Simulation summary

Formula  Symmetry  System  lab value  Method  Remark  Result
Cr2Ga2Se5  P-3m1  -  -  r²SCAN+rVV10  -  lowest optical phonon at the zone centre (negative if imaginary) 30.23 cm⁻¹
FeSn2 (iron distannide)  #70  -  -  r²SCAN  -  transverse speed of sound in a polycrystal 2.216 km/s; elastic Debye temperature 272.2 K
AuCu4Sr  #187  -  -  optB88-vdW  -  density of states within about 0.2 eV of the Fermi level 0.425 states/eV per atom
B2Co3Hf  #191  -  -  GGA-PBEsol  -  calculated band gap 0.00 eV
Be2CaF8Na2  #166  -  -  mBJ  doubtful  hole mass (harmonic mean over directions) 6.707 m_e
Pt2S3Se3Ti  #156  cell parameters taken from HfPt2S3Se3  -  r²SCAN+D3(BJ)  -  shear modulus (Hill average) 27.62 GPa; Young's modulus (Hill average) 65.94 GPa; elastic constant C11 150.0 GPa; elastic constant C12 36.23 GPa; elastic constant C13 15.62 GPa; elastic constant C33 21.48 GPa
Co5Ni4Ti  #123  -  -  PET-OMat-S (machine-learned potential)  -  formation energy 0.01 eV per atom
NbSbTe  #129  -  -  HSE  -  density of states within about 0.2 eV of the Fermi level 0.764 states/eV per atom
O3PtSr  #182  -  -  GGA-PBEsol  -  elastic Debye temperature 325.2 K
Al4MoNi5  #123  +1% biaxial strain parallel to (001)  -  LDA  -  density of states within about 0.2 eV of the Fermi level 0.615 states/eV per atom
Cu4Fr3Rb  #47  +0.5% biaxial strain parallel to (001)  -  r²SCAN+rVV10+SOC  -  volume 37.6 Å³ per atom
C8H4N2  P21/c  at 3 GPa  C8H4N2 (P21/c): a = 3.868, b = 7.08, c = 12.127 Å (single crystal, 293 K, single-crystal diffraction, on the paper's own axes)  HSE06+D3  -  lattice constant a 3.605 Å; lattice constant b 6.952 Å; lattice constant c 11.04 Å; density 1.569 g/cm³; mean distance to the nearest neighbour 1.145 Å; shortest distance from H to its first shell of neighbours 1.077 Å
Ce2O2S  #164  +1% biaxial strain parallel to (0001)  -  SevenNet-l3i5 (machine-learned potential)  -  energy relative to the unstrained cell 1.809 meV/atom; mean in-plane stress, positive in tension 1.543 GPa
Se3Te2  Cc  -  -  rev-vdW-DF2  -  lattice constant a 8.748 Å; lattice constant b 13.71 Å; lattice constant c 6.474 Å; density 4.708 g/cm³; mean distance to the nearest neighbour 2.528 Å; β of the conventional cell 116.6 °
AlVO4 (aluminum vanadate)  #63  -  -  G0W0+BSE  -  binding energy of the lowest direct exciton 1.222 eV; energy of the lowest bright exciton 4.276 eV; refractive index at 589 nm with excitons 2.059
L12 Ni3Sn  -  -  Ni3Sn (P63/mmc): band gap 0 eV (a metal, no gap)  PBEsol+SOC  -  calculated band gap 0.00 eV